Simulation summary

Compound	Symmetry	Case	Theory	Remark	Result	experiment
hexagonal SrNi<sub>2</sub>In<sub>3</sub>	P6/mmm, no. 191	-	DFT-PBEsol	-	resistivity times mean free path, ρλ (in the basal plane) 12.14 10⁻¹⁶ Ω m²; resistivity times mean free path, ρλ (along c) 9.339 10⁻¹⁶ Ω m²; Poisson's ratio (Hill average) 0.305; longitudinal speed of sound in a polycrystal 4.089 km/s; transverse speed of sound in a polycrystal 2.167 km/s; elastic Debye temperature 263.1 K	-
GeSi2	Imma	-	DFT-r2SCAN	-	volume 20.9 Å³/atom	-
tetragonal TaTi<sub>2</sub>Ru<sub>3</sub>	P4/mmm, no. 123	-	DFT (LDA)	-	volume 14.3 Å³/atom	-
tetragonal TiSi<sub>4</sub>C<sub>5</sub>	I-4, no. 82	+3.6% biaxial strain in the (001) plane	DFT-r2SCAN	-	energy relative to the unstrained cell 28.74 meV/atom; mean in-plane stress, positive in tension 11.31 GPa	-
CaLaNS	R3m	-	PET-MAD-S 1.6 (machine-learned potential)	-	elastic constant C44 51.81 GPa; Poisson's ratio (Hill average) 0.257; longitudinal speed of sound in a polycrystal 5.531 km/s; transverse speed of sound in a polycrystal 3.163 km/s; elastic Debye temperature 382.0 K	-
1T-SnS<sub>2</sub>	-	+1.6% uniaxial strain along [11-20]	rev-vdW-DF2	-	energy relative to the unstrained cell 1.852 meV/atom; uniaxial stress, positive in tension 1.637 GPa	-
cubic Sc<sub>4</sub>PSe<sub>3</sub>	Pm-3m, no. 221	-2% biaxial strain in the (111) plane	DFT-HSE06	-	calculated band gap 0.00 eV	-
trigonal ordered Ba<sub>0.5</sub>Ca<sub>0.5</sub>AuSb	P-3m1, no. 164	-	DFT-HSE06	without LO-TO splitting	highest zone-center phonon 184 cm-1	-
rhombohedral NbRu<sub>3</sub>	R-3m, no. 166	-	DFT-r2SCAN	-	density of states within about 0.4 eV of the Fermi level 1.070 states/eV per atom	-
orthorhombic TiMo<sub>2</sub>	Fmmm, no. 69	-	revTPSS	-	density of states within about 0.2 eV of the Fermi level 1.026 states/eV per atom; mean Fermi velocity 4.568 10⁵ m/s	-
tetragonal Cu<sub>2</sub>PS<sub>4</sub>	I-42m, no. 121	+2.4% biaxial strain in the (001) plane	DFT-HSE06	-	calculated band gap 0.00 eV	-
hexagonal CoCN<sub>2</sub>	P6<sub>3</sub>/mmc, no. 194	-	DFT (LDA)	-	density of states within about 0.2 eV of the Fermi level 0.345 states/eV per atom	-
monoclinic Zr<sub>3</sub>Te<sub>4</sub>Se<sub>2</sub>	Cm, no. 8	-	rVV10	-	bulk modulus 29 GPa	-
trigonal CaLa<sub>2</sub>Se<sub>3</sub>	P-3m1, no. 164	-	DFT-r2SCAN	-	density of states within about 0.2 eV of the Fermi level 0.434 states/eV per atom; Drude plasma energy (mean over directions) 3.099 eV; Drude plasma energy (in the basal plane) 3.652 eV; Drude plasma energy (along c) 1.461 eV; resistivity times mean free path, ρλ (mean over directions) 27.00 10⁻¹⁶ Ω m²; resistivity times mean free path, ρλ (in the basal plane) 19.85 10⁻¹⁶ Ω m²	-
tetragonal Cs<sub>2</sub>MoF<sub>5</sub>	P4/mmm, no. 123	+1.5% biaxial strain in the (001) plane	DFT-HSE06	not the ground state	calculated band gap 3.35 eV	-
cubic Fr<sub>2</sub>KLuI<sub>6</sub>	Fm-3m, no. 225	-	SCAN	-	calculated band gap 3.94 eV	-
In2Al2N3As	Pm	-1% biaxial strain in the (001) plane	PET-MAD-S 1.6 (machine-learned potential)	-	volume 15.0 Å³/atom	-
TaIrSn	F-43m	-	DFT-PBEsol	-	hole mass (harmonic mean over directions) 0.691 m_e; shear modulus (Hill average) 80.32 GPa; Young's modulus (Hill average) 212.3 GPa; elastic constant C11 294.3 GPa; elastic constant C12 150.6 GPa	-
rhombohedral Lu<sub>2</sub>BiSbO<sub>6</sub>	R3, no. 146	-	MACE-MPA-0 (machine-learned potential)	-	formation energy -2.61 eV/atom	-
WPO4	Amm2	-	DFT-r2SCAN	-	formation energy -1.90 eV/atom	-
tetragonal BaAl<sub>2</sub>Ga<sub>2</sub>	I4/mmm, no. 139	on the lattice of BaAl2Sn2	DFT-PBEsol	-	resistivity times mean free path, ρλ (along c) 42.39 10⁻¹⁶ Ω m²	-
tetragonal La<sub>2</sub>NiAg	P4/mmm, no. 123	-	DFT-r2SCAN	-	density 7.449 g/cm³; mean distance to the nearest neighbour 3.124 Å; lattice constant a 3.636 Å; lattice constant c 7.493 Å; mean distance from the La site to its 13 nearest neighbours 3.335 Å	-
NaScPb2O6	R3	-0.5% biaxial strain in the (10-10) plane	DFT-PBEsol	without LO-TO splitting	highest zone-center phonon 569 cm-1	-
brownmillerite Sr<sub>2</sub>In<sub>2</sub>O<sub>5</sub>	Ima2, no. 46	-1% uniaxial strain along [001]	DFT-r2SCAN	-	volume 15.5 Å³/atom	unstrained Sr2In2O5 (Ima2): volume = 15.46 Å³/atom (diffraction)